* CaNbO4 (space group P-1), (110) surface: DD-RSH-CAM, as a correction to r2SCAN+rVV10 ionisation energy (DD-RSH-CAM) 8.34 eV, electron affinity (EA) from the DD-RSH-CAM hybrid functional 1.97 eV
* SmNaSe$_2$ (space group R-3m), (10-14) face: DD-RSH-CAM, as a correction to r2SCAN+rVV10 (remark: about 1.7 eV less on a face of like energy; 4f levels left out) ionisation energy (DD-RSH-CAM) 5.79 eV, electron affinity (EA) from the DD-RSH-CAM hybrid functional 2.79 eV
* tristrontium aluminate (space group I4/mmm), (001) face: DD-RSH-CAM, as a correction to r2SCAN+rVV10 ionisation energy (DD-RSH-CAM) 5.51 eV, electron affinity (EA) from the DD-RSH-CAM hybrid functional 0.17 eV
* wadsleyite (magnesium orthosilicate) (space group Imma), (001) face: DD-RSH-CAM, as a correction to r2SCAN+rVV10 (remark: about 0.3 eV less on a face of like energy) ionisation energy (DD-RSH-CAM) 9.61 eV, electron affinity (EA) from the DD-RSH-CAM hybrid functional 0.73 eV
* As$_8$Se$_3$S$_9$ (space group P-1), (01-1) face: DD-RSH-CAM, as a correction to r2SCAN+rVV10 ionisation energy (DD-RSH-CAM) 6.15 eV, electron affinity (EA) from the DD-RSH-CAM hybrid functional 4.65 eV
* SnHgF$_6$ (space group R-3), (01-12) face: DD-RSH-CAM, as a correction to r2SCAN+rVV10 ionisation energy (DD-RSH-CAM) 13.25 eV, electron affinity (EA) from the DD-RSH-CAM hybrid functional 5.27 eV
* GaHg$_2$CuS$_4$ (space group I-4), (102) face: DD-RSH-CAM, as a correction to r2SCAN+rVV10 ionisation energy (DD-RSH-CAM) 6.24 eV, electron affinity (EA) from the DD-RSH-CAM hybrid functional 4.92 eV
* chalcopyrite CuInSe2 (space group I-42d), (110) surface: DD-RSH-CAM, as a correction to r2SCAN+rVV10 ionisation energy (DD-RSH-CAM) 5.88 eV, electron affinity (EA) from the DD-RSH-CAM hybrid functional 4.54 eV; vs lab value: CuInSe2 (chalcopyrite, I-42d): electron affinity = 4.58 eV (300 K); CuInSe2 (I-42d): ionisation energy = 5.65 eV (single crystal, (011) face, photoelectron spectroscopy)
* bixbyite scandium oxide, (111) face: DD-RSH-CAM, as a correction to r2SCAN ionisation energy (DD-RSH-CAM) 8.26 eV, electron affinity (EA) from the DD-RSH-CAM hybrid functional 1.03 eV
* Rb2LiYF6 (space group Fm-3m), (111) surface: DD-RSH-CAM, as a correction to r2SCAN (remark: about 1.4 eV more on a face of like energy) ionisation energy (DD-RSH-CAM) 11.57 eV, electron affinity (EA) from the DD-RSH-CAM hybrid functional -1.83 eV
* SbB$_3$O$_6$ (space group C2), (001) face: DD-RSH-CAM, as a correction to r2SCAN ionisation energy (DD-RSH-CAM) 8.68 eV, electron affinity (EA) from the DD-RSH-CAM hybrid functional 1.66 eV
* Tl$_2$MgC$_2$O$_6$ (space group R-3), (0001) face: DD-RSH-CAM, as a correction to r2SCAN+rVV10 ionisation energy (DD-RSH-CAM) 6.00 eV, electron affinity (EA) from the DD-RSH-CAM hybrid functional 1.38 eV
* bismuth titanate (space group I4/mmm), (101) face: DD-RSH-CAM, as a correction to r2SCAN+rVV10 (remark: a learned potential puts a cut that couldn't be used 0.13 J/m² lower; the crystal distorts in a learned potential) ionisation energy (DD-RSH-CAM) 6.41 eV, electron affinity (EA) from the DD-RSH-CAM hybrid functional 2.97 eV
* SnAg$_2$SeS$_2$ (space group Cmc2$_1$), (100) face: DD-RSH-CAM, as a correction to r2SCAN+rVV10 ionisation energy (DD-RSH-CAM) 6.07 eV, electron affinity (EA) from the DD-RSH-CAM hybrid functional 4.59 eV